{"compound": "Ru₂FeTa", "space_group": "Fm3̄m", "method": "revPBE", "magnetic moment [μ_B/atom]": 1.1}
{"compound": "HZO", "space_group": "Pc", "system": "(001) in-plane biaxial strain of -1.5%", "method": "GGA-PBE", "strain energy [meV per atom]": 6.740, "mean in-plane normal stress in the tension-positive convention [GPa]": -5.920}
{"compound": "SmRuSi", "space_group": "P4/nmm", "system": "(001) in-plane biaxial strain of +2.4%", "method": "LDA (VWN)", "density of states N(E) averaged over approximately E_F ± 0.2 eV [states/eV per atom]": 4.486, "near-E_F spin polarization [%]": 92.86, "maximum local spin moment [μ_B]": 5.640}
{"compound": "manganese(II) oxide", "space_group": "R3̄m", "method": "GGA-PBE", "crystal density [g/cc]": 5.411, "nearest-neighbor distance averaged over all atoms [Å]": 2.217, "lattice parameter a [Å]": 3.183, "c lattice constant [Å]": 7.443, "mean distance between the oxygen site and the 6 closest atoms [Å]": 2.217, "lab value": "a = 3.149, c = 7.591 Å (rhombohedrally distorted rock salt, powder, neutron total scattering); MnO (manganosite, Fm-3m): density = 5.365 g/cm³ (from cell volume)"}
{"compound": "Ga₂NP", "space_group": "P3m1", "method": "r²SCAN", "remark": "without LO-TO splitting", "highest-frequency Γ mode without LO–TO splitting [cm-1]": 578}
{"compound": "HfZrTi₂N₄", "space_group": "C2/m", "method": "LDA", "density of states N(E) averaged over approximately E_F ± 0.2 eV [states/eV per atom]": 0.391}
{"compound": "HfCoIrSi₂", "space_group": "Cmme", "method": "LDA", "magnetic moment [μ_B/atom]": 0.0}
{"compound": "barium zirconium sulfide", "space_group": "P6₃/mmc", "system": "same cell size and shape as BaZrSe₃", "method": "LAK", "calculated bandgap [eV]": 0.6, "lab value": "unstrained BaZrS3 (Pnma): band gap = 1.88 eV (powder, diffuse reflectance)"}
{"compound": "Pt₂CuAl₆", "space_group": "I4/mmm", "system": "(001) in-plane biaxial strain of +0.75%", "method": "revPBE", "density of states N(E) averaged over approximately E_F ± 0.2 eV [states/eV per atom]": 0.368}
{"compound": "WMo3S8", "space_group": "P-6m2", "method": "HSE06@PBE", "calculated bandgap [eV]": 1.4}
{"compound": "cubic tin dioxide", "space_group": "Pa3̄", "method": "MACE-MPA-0 (machine-learned potential)", "average volume per atom [A^3/atom]": 11, "lab value": "SnO2 (P42/mnm): volume = 11.92 Å³/atom (diffraction)"}
{"compound": "osmium", "space_group": "P6₃/mmc", "method": "GGA-PBEsol", "density of states N(E) averaged over approximately E_F ± 0.2 eV [states/eV per atom]": 0.580, "⟨v_F⟩ [10⁵ m/s]": 8.055}
{"compound": "NbVO₅", "space_group": "Cm", "method": "PET-OMat-S (machine-learned potential)", "average volume per atom [A^3/atom]": 14}
{"compound": "Sr2Au3Sb3O8", "space_group": "R32", "method": "WC", "remark": "doubtful: it includes the strain energy of another functional's geometry", "heat of formation [eV atom⁻¹]": -1.1}
{"compound": "ZnTe", "space_group": "F-43m", "system": "+1% biaxial strain in the (110) plane", "method": "HSE06@PBE", "calculated bandgap [eV]": 2.1, "lab value": "unstrained ZnTe (cubic, F-43m): band gap = 2.2 eV (298 K)"}
{"compound": "MgNiO₂", "space_group": "P3m1", "method": "GGA-PBE", "average volume per atom [A^3/atom]": 9}
{"compound": "RbCaInP2", "space_group": "P-4m2", "system": "+1.2% biaxial strain in the (001) plane", "method": "PBEsol+D3(BJ)", "average volume per atom [A^3/atom]": 32}
{"compound": "Sn3SiO8", "space_group": "C2/m", "method": "HSE", "calculated bandgap [eV]": 3.2}
{"compound": "ThCr2B6", "space_group": "Immm", "method": "r²SCAN", "heat of formation [eV atom⁻¹]": -0.6}
{"compound": "NiAs-type chromium antimonide", "method": "r²SCAN", "magnetic moment [μ_B/atom]": 1.5}
{"compound": "YScGa2O6", "space_group": "P21/c", "system": "on the lattice of YScAl2O6", "method": "GGA-PBEsol", "nearest-neighbor distance averaged over all atoms [Å]": 1.890, "mean distance between the gallium site and the 4 closest atoms [Å]": 1.878}
{"compound": "B2 RuAl", "space_group": "Pm-3m", "system": "+1.5% biaxial strain in the (111) plane, other dimensions held", "method": "AM05", "density of states N(E) averaged over approximately E_F ± 0.2 eV [states/eV per atom]": 0.808, "⟨v_F⟩ [10⁵ m/s]": 5.483, "strain energy [meV per atom]": 9.728, "mean in-plane normal stress in the tension-positive convention [GPa]": 7.433}
{"compound": "Ni₃Hg₂Ga", "space_group": "P4/mmm", "method": "MACE-MPA-0 (machine-learned potential)", "bulk modulus [GPa]": 118}
{"compound": "Sr3MgPtO6", "space_group": "R-3c", "system": "-0.8% uniaxial strain along [1-100]", "method": "PET-MAD-S 1.6 (machine-learned potential)", "strain energy [meV per atom]": 0.461, "tension-positive uniaxial stress [GPa]": -1.341}